Ga2SSeTe [Cc] was studied in PBEsol (remark: without LO-TO splitting), where its highest Γ-point phonon frequency equals 350 1/cm.

BaLaNi2P2 [P-3m1] (same cell size and shape as BaLaNi2As2) was studied in PBEsol+DMFT, where its largest screened d-shell local moment in the paramagnetic phase equals 0.120 Bohr magnetons, its maximum instantaneous local moment of a d shell equals 0.983 Bohr magnetons and its m*/m_band equals 1.419.

Within HSE06+D3, GaS [R-3m] (applied [11-20]–[0001] shear of +1.5%) is found to have a calculated min. direct gap of 2.682 eV, a total energy per atom referenced to zero strain of 0.104 meV per atom and a τ_shear of 0.088 GPa. Measurements on GaS (3-layer polytype, R-3m) find a band gap of 2.55 eV (film, room-temperature photoluminescence).

Within r2SCAN, Cd3MgS4 [P3m1] (uniaxially strained by +3% along [0001]) (remark: without LO-TO splitting) is found to have a highest Γ-point phonon frequency of 356 1/cm.

Mo2Co3Ag [P-6m2] was studied in r2SCAN, where its lowest zone-center optical phonon frequency (negative if imaginary) equals 53.60 1/cm.

AlBa2NbO6 [Fm-3m] was studied in SevenNet-l3i5 (machine-learned potential), where its bulk modulus K equals 160 GPa.

MgPb2SnTe4 [P2/m] was studied in r2SCAN, where its volume per atom equals 32 Å³/atom.

Within TASK, KGaSe2 [I-42d] is found to have an orientationally averaged effective hole mass (harmonic average) of 0.806 m0.